We ran PBEsol on the (100) facet of ordered Hf0.5Ti0.5Si in Pmn21 (5.5 Å slab) and found that its work function Φ is 4.01 eV.

We ran r²SCAN+rVV10 on the (010) facet of oP10-FeB4 (13.2 Å slab) and found that its DOS within ~0.2 eV of EF is 0.196 states/eV per atom, its spin polarization near the Fermi level is -22.31 % and its largest on-site spin moment is 0.984 Bohr magnetons.

We ran MACE-MPA-0 (machine-learned potential) on Ga2B4GeP5 in Cm (close pair) and found that its pair interaction energy (negative = attractive) is 0.247 eV.

When the (0001) facet of alpha-quartz GeO2 (7.6 Å slab) is calculated with PBEsol, the CBM depth below vacuum is 5.56 eV.

When a nitrogen dopant on an oxygen site (next to 1 Al and 2 Nb) in AlNbO4 in Pbcn (1 out of 32) is calculated with PBEsol, the calculated HOMO-LUMO gap is 0.848 eV.

We ran PBEsol on the (100) facet of InScO3 in C2/m (11.5 Å slab) and found that its surface formation energy is 0.99 J/m2.

We ran PBE+D3 on the (010) facet of Hg2ZnTe3 in Imm2 (20.6 Å slab) and found that its CBM depth below vacuum is 4.30 eV.

When a lead dopant on a scandium site (site 1 of 2) in GaSc3O6 in R-3 (1 out of 12) is calculated with PBE, the calculated largest gap near EF is 2.250 eV and the calculated HOMO-LUMO gap is 0.155 eV.

We ran PBEsol on the (100) facet of ordered Hf0.5Ti0.5O2 in P-421m (7.1 Å slab) and found that its ionisation energy is 7.60 eV.

We ran r²SCAN+D3(BJ) on a neutral Bi interstitial in Bi2BrI5 in Cm (24-atom cell, from the pure elements) (remark: doubtful: it includes the strain energy of another functional's geometry) and found that its formation enthalpy is 1.68 eV.

When the (11-20) surface of alpha-GeTe in R3m (4.2 Å film) is calculated with PBE, the surface formation energy is 0.17 J/m2.

We ran HSE06@PBE on a two-dimensional (2D) nanosheet of BiSbSeTe2 in R3m (1L nanosheet) (remark: doubtful) and found that its CBM depth below vacuum is 4.11 eV.

We ran WC on a thin film exposing the (0001) face of Ti (~9 Å thick, outermost Ti replaced by Ta) and found that its work function Φ is 5.00 eV.

We ran LDA on Cu3TaSe3S in R3m (remark: doubtful: it includes the strain energy of another functional's geometry) and found that its E_f is -0.48 eV/atom.

When the (0001) surface of Gd2O3 in R-3c (5.0 Å film) is calculated with rigid-ion Morse (force field), the surface formation energy is 1.22 J/m2.

When ordered In0.4Ga0.6As0.8Sb0.2 in Cm is calculated with PET-OMat-S (machine-learned potential), the bulk modulus K is 51 GPa.

When MgZnO2 (alloy, P63mc) is measured, the band gap is 4.5 eV (film). When the (11-20) surface of MgZnO2 in P3m1 (6.6 Å film) is calculated with HSE06, the calculated direct gap Eg,dir is 3.818 eV.

We ran PET-OMat-S (machine-learned potential) on the (110) facet of AlSb in F-43m (13.2 Å slab) and found that its surface formation energy is 0.55 J/m2.

When Si2GeO6 in C222 is calculated with PBEsol (remark: doubtful), the harmonic mean of the directional hole effective masses is 3.014 m₀.

When a cadmium dopant on a zinc site (site 1 of 2) in 4H-ZnS (1 out of 16) is calculated with PBEsol, the substitutional energy is 0.57 eV.

We ran PBE+D3(BJ) on a two-dimensional (2D) nanosheet of Bi3SbS3Te3 in Pm (1L nanosheet) and found that its mean NN distance is 2.893 Å, its thickness d from the bottommost to the topmost atom is 7.192 Å, its lattice parameter a is 4.130 Å and its unit-cell edge length b is 7.162 Å.

We ran HSE06 on a two-dimensional (2D) nanosheet of Mg2SiSe6S in R3 (2 layers thick) (remark: doubtful: the step to a band edge, which was taken from another method's bands, may not hold here) and found that its calculated band gap is 0.89 eV.

We ran PBE on the (010) facet of ordered Mg0.25Cd0.75O in Cm (7.1 Å slab) and found that its mean NN distance is 2.051 Å, its slab thickness d between the centres of the outermost atoms is 5.735 Å and its shortest interatomic distance is 1.906 Å.

When ordered AlP0.5As0.5 in Cm is calculated with PBE, the avg. distance from Al to its 4 NNs is 2.435 Å.